formula & space group & system & functional & remark & result & observed \\
\hline
hexagonal tungsten silicide & P6$_2$22, No. 180 & - & DFT-PBEsol & - & lowest optical phonon at the zone centre (negative if imaginary) 154.9 cm⁻¹ & - \\
barium aluminum tantalate & Amm2, No. 38 & fixed Ba$_2$ScTaO$_6$ cell & SCAN & - & calculated smallest direct gap 2.395 eV & - \\
Pt$_3$Hf$_5$Si$_8$ & Pm, No. 6 & fixed Ti$_5$Pt$_3$Si$_8$ cell & LAK & - & calculated band gap 0.00 eV & - \\
MnZn3 & Pm-3m & - & DFT-PBEsol & not the ground state & volume 12.9 Å³/atom & volume = 14.38 Å³/atom (diffraction) \\
Y$_2$Ba$_3$S$_6$ & I4/mmm, No. 139 & applied [100]–[001] shear of +3.38% & DFT-PBEsol & - & energy relative to the unstrained cell 0.733 meV/atom; shear stress 0.289 GPa & - \\
Ni$_6$PtFe & Pmm2, No. 25 & +0.5% equibiaxial strain in (001) & DFT-PBEsol & - & volume 11.2 Å³/atom & - \\
WPt & Pmma & - & DFT-r2SCAN & - & density 20.55 g/cm³; mean distance to the nearest neighbour 2.741 Å; lattice constant a 4.491 Å; lattice constant b 2.741 Å; lattice constant c 4.973 Å; mean distance from the Pt site to its 12 nearest neighbours 2.788 Å & - \\
B2NSb & Cm & - & HSEsol & - & calculated band gap 0.00 eV & - \\
Bi2Te2S & R-3m & +1.6% biaxial strain in the (0001) plane & CHGNet 0.3.0+D3(BJ) (machine-learned potential) & - & volume 30.7 Å³/atom & unstrained Bi2Te2S (R-3m): volume = 32.29 Å³/atom (diffraction) \\
PbAg$_2$ & Fm-3m, No. 225 & - & revPBE+D3(BJ) & - & mean Fermi velocity 10.89 10⁵ m/s & - \\
NiCu$_7$ & Fm-3m, No. 225 & -2.4% equibiaxial strain in (001) & PET-OMat-S (machine-learned potential) & - & volume 11.4 Å³/atom & - \\
Cd$_4$CsAs$_3$ & R-3m, No. 166 & - & PET-OMAD-S (machine-learned potential) & - & formation energy -0.22 eV/atom & - \\
rhombohedral antimony(III) iodide & - & - & DFT (LDA) & - & calculated smallest direct gap 1.936 eV & band gap = 2.3 eV \\
Mg4SeTe3 & P3m1 & - & DFT-PBEsol & - & mean electron effective mass 0.20 m_e & - \\
ordered MoS$_{1.5}$Se$_{0.5}$ & P3m1, No. 156 & ε_[1-100] = +0.5%, uniaxial & PBE+D3(BJ) & - & mean transverse strain -0.091 % & - \\
lautite (CuAsS) & Pnma, No. 62 & - & DFT-PBE & - & volume 20.1 Å³/atom & volume = 19.35 Å³/atom (298 K, diffraction) \\